Calculated properties

| Formula | Symmetry | System | Functional | Remark | Result | measured |
|---|---|---|---|---|---|---|
| CuAlSnSe₄ | I-4, No. 82 | - | GW (G0W0 from r2SCAN) | - | calculated E_g (direct) 1.71 eV; calculated band gap with SOC 1.67 eV; calculated SOC-corrected minimum direct gap 1.67 eV | CuAlSnSe4 (tetragonal): band gap 1.9 eV |
| B-type Sm₂O₃ | - | - | r2SCAN0 | - | formation energy from the elements -3.8 eV/atom | formation enthalpy -1823 kJ/mol, or -3.779 eV/atom (powder, 298.15 K, assessed combustion and solution calorimetry) |
| wolframite-type InVO4 | P2/c | interstitial In, in the growth that favours it most | r2SCAN with HSE06 band edges | further charges may be stable | energy of defect formation with the Fermi level at the gap centre 0.55 eV | - |
| LaYAu₂ | P4/mmm, No. 123 | recoil-free γ-ray resonance absorption by gold-197 | r2SCAN | - | ΔE_Q(Au) 1.61 mm/s; electric field gradient V_zz at Au 13.3 ×10²¹ V/m²; η of the EFG at Au 0.96 | - |